Task: estimate the PBEsol result for CdHgZnS₃ [Pmm2].
Answer: transverse speed of sound in a polycrystal 1.925 km/s and elastic Debye temperature 227.1 K

Task: estimate the PBEsol result for Cu₃Te₂ [P4mm].
Answer: resistivity at 300 K 24.2 μΩ cm

Task: estimate the r2SCAN result for ZrHf₂B₆ [P6/mmm].
Answer: bulk modulus 256 GPa

Q: What does HSE06 give for ordered CdS₀.₂₅Se₀.₇₅ [Pmn2₁] (at 3 GPa)?
A: The lowest optical phonon at the zone centre (negative if imaginary) is 31.53 cm⁻¹.

Task: estimate the r2SCAN result for LiAlSn2O6 [R3].
Answer: mean electronic relative permittivity 3.732, long-wavelength refractive index (mean over directions) 1.932 and birefringence (extraordinary less ordinary index) -0.009

Q: What does PBEsol give for PbZnHg₂S₄ [I4̄2m]?
A: The hole mass (harmonic mean over directions) is 0.692 m_e, the shear modulus (Hill average) is 7.94 GPa, the Young's modulus (Hill average) is 22.75 GPa, the elastic constant C11 is 74.46 GPa, the elastic constant C12 is 55.95 GPa and the elastic constant C13 is 50.34 GPa.

Task: estimate the DD-PBE0 result for rhombohedral KNbO3 [R3m] (+0.8% biaxial strain in the (11-20) plane).
Answer: computed band gap 3.92 eV

Q: What does r2SCAN give for bixbyite Al2O3 [Ia-3]?
A: The static permittivity is 9.5.
In the lab, Al2O3 (phase not stated) shows a static permittivity of 10 (approximate).

Task: estimate the WC result for TaNb₃AsBi₃ [Pmm2] (+2.4% [010] uniaxial strain).
Answer: density of states within about 0.2 eV of the Fermi level 0.308 states/eV per atom

Task: estimate the PBEsol result for Nb₃Co₂Cu [P3̄m1] (-2% [112̄0] uniaxial strain) (remark: without LO-TO splitting).
Answer: top optical phonon 258 cm⁻¹

Task: estimate the HSE06 result for CdAg [P4/nmm] (remark: doubtful: it includes the strain energy of another functional's geometry).
Answer: energy of formation -0.05 eV per atom
Experimentally, Ag0.5Cd0.5 (alloy, Pm-3m) has a formation enthalpy of -7.74 kJ/mol (304 K, liquid tin solution calorimetry).

Task: estimate the r2SCAN result for Ba4BiP3O10 [P1] (remark: without LO-TO splitting).
Answer: top optical phonon 927 cm⁻¹

Q: What does r2SCAN give for Mg₂AlSn [I4/mmm]?
A: The resistivity at 300 K is 7.5 μΩ cm.

Task: estimate the PBEsol result for IrCu₂ [P3̄m1].
Answer: elastic constant C13 138.2 GPa, elastic constant C33 360.4 GPa, elastic constant C44 76.11 GPa, Drude plasma energy (mean over directions) 6.648 eV, Drude plasma energy (in the basal plane) 6.956 eV and Drude plasma energy (along c) 5.986 eV

Task: estimate the r2SCAN result for ScGa₃Al₂N₆ [P4̄m2].
Answer: mean electron mass 0.29 electron masses

Q: What does SevenNet-l3i5 (machine-learned potential) give for Ca₃SeC₃ [P6̄m2] (-1.5% [0001] uniaxial strain)?
A: The lowest optical phonon at the zone centre (negative if imaginary) is 80.51 cm⁻¹.

Q: What does SevenNet-l3i5 (machine-learned potential) give for In₇NAs₆ [R3m]?
A: The bulk modulus is 52 GPa.

Q: What does MS-B86bl give for ZrMo₅Ge₂ [P4̄m2]?
A: The density of states within about 0.2 eV of the Fermi level is 0.472 states/eV per atom.

Q: What does vdW-DF-cx give for Sr₃Ca₂Bi₂O₂ [P4̄m2]?
A: The volume is 26.6 Å³ per atom.

Task: estimate the SevenNet-0 (machine-learned potential) result for CaLa₂Zn₃ [P4/mmm] (remark: without LO-TO splitting).
Answer: top optical phonon 145 cm⁻¹

Q: What does LDA give for CuO [P4₂/mmc] (+2.4% [001] uniaxial strain)?
A: The volume is 10.3 Å³ per atom.
As measured, unstrained CuO (C2/c) has a volume of 10.13 Å³/atom (diffraction).

Q: What does r2SCAN give for SnPtS₄ [P2/m]?
A: The volume is 20.2 Å³ per atom.

Q: What does PET-MAD-S 1.6 (machine-learned potential) give for HfZr₃Ga₄Sb₄ [I4mm]?
A: The bulk modulus is 82 GPa.

Task: estimate the r²SCAN+D3(BJ) result for LaY₂F₃At₆ [Cm].
Answer: lowest optical phonon at the zone centre (negative if imaginary) 50.08 cm⁻¹

Q: What does HSE06 give for CaMg₂Ga₂N₄ [Cm] (in the unit cell of CaMg₂Al₂N₄)?
A: The computed smallest direct gap is 3.148 eV.

Task: estimate the mBEEF result for CaZr₂Ir₂ [I4/mmm] ((001) in-plane biaxial strain of -3%).
Answer: density of states within about 0.2 eV of the Fermi level 0.623 states/eV per atom, energy relative to the unstrained cell 21.08 meV/atom and mean in-plane stress, positive in tension -5.481 GPa

Q: What does HSE06+BSE give for ordered Mg₀.₅Hg₀.₅O [C2/c]?
A: The binding energy of the lowest direct exciton is 0.502 eV and the refractive index at 589 nm with excitons is 2.398.

Q: What does SOGGA give for Nb₃W [Fm3̄m]?
A: The bulk modulus is 219 GPa.

Task: estimate the rSCAN result for Al2GeSe [I-42d] (+1% biaxial strain in the (001) plane).
Answer: computed smallest direct gap 1.639 eV

Q: What does HSE06 give for BaAu2BP [I4mm]?
A: The energy of formation is -0.28 eV per atom.

Q: What does HSE06 give for MgZrNi₄ [F4̄3m]?
A: The volume is 13.1 Å³ per atom.

Task: estimate the r2SCAN result for FeAlGe [P4/nmm] (remark: without LO-TO splitting).
Answer: top optical phonon 372 cm⁻¹